With N12, we obtain for PdSi (C2/m) an atomic volume of 14.7 Å³ per atom. Experiment gives PdSi (Pnma) a volume of 14.51 Å³/atom (diffraction).

Calculations on CsHg (Pm-3m) with DFT (r2SCAN) yield a polycrystalline transverse sound velocity of 0.820 km s⁻¹ and a Debye temperature from elastic constants of 75.85 K.

With rVV10, we obtain for C4H5IN2O (P-1) a calculated lowest direct bandgap of 3.358 eV.

Calculations on NiPd2Sn (P4/mmm) with PBEsol+DMFT yield a calculated band gap of 0.00 eV.

Calculations on Hf2Pt3Cu3 (Pmmm) (at 6 GPa) with DFT (r2SCAN) yield an atomic volume of 14.8 Å³ per atom.

Calculations on Fe2Ni4PdPt (Pmm2) with rMS-RPBEl yield a density of electronic states g(E) within roughly 0.2 eV on either side of the Fermi level of 0.661 states/eV per atom, an electron spin polarization in an energy window around E_F of -54.62 % and a largest atomic spin magnetic moment of 3.227 μB.

Calculations on Lu5Ni2Ru4Y (I4/mmm) (at 3 GPa) with DFT (r2SCAN) yield a density of electronic states g(E) within roughly 0.4 eV on either side of the Fermi level of 0.470 states/eV per atom.

Calculations on Y2Mn3NiSi4 (P-4m2) with hybrid DFT (HSE06) (remark: doubtful) yield an electron spin polarization in an energy window around E_F of -17.25 %.